Computed values

Crystal	Space group	Case	measured	Functional	Remark	Theoretical band-gap energy [eV]
CsRbSb2F8	C2	-	-	DFT (PBEsol)	-	4.34
Pt4S3Se3Te2	P3m1	on the lattice of Hf4S3Se3Te2	-	HSE06 hybrid DFT	doubtful: the gap is so narrow that the bands may be crossed or inverted	0.05
BaCN2 (barium cyanamide)	R-3m	-	-	GW (G0W0 from r2SCAN)	-	4.54
InTaO4	Pnc2	-	-	DFT-LDA	-	3.33
CdIn2Te4 (cadmium indium telluride)	I-42m	-	CdIn2Te4 (I-4): band gap 1.26 eV	DD-RSH-CAM	-	1.48
Al2AgCu5	P4/mmm	-	-	r2SCAN meta-GGA	-	0.00
Ti3WRu4	P4/mmm	-	-	HISS	-	0.00
BeZnSe2	R3m	+2% uniaxial strain along [0001]	-	HSE06 hybrid DFT	-	3.23
Al2STe2	Imm2	-	-	HISS	-	3.57
Rh3Ir	Pm-3m	-	-	HISS	-	0.00
Al3As2N	Cmc21	-	-	DFT (PBEsol)	-	1.47
Si2CGe	I-42d	-	-	r2SCAN meta-GGA	-	0.74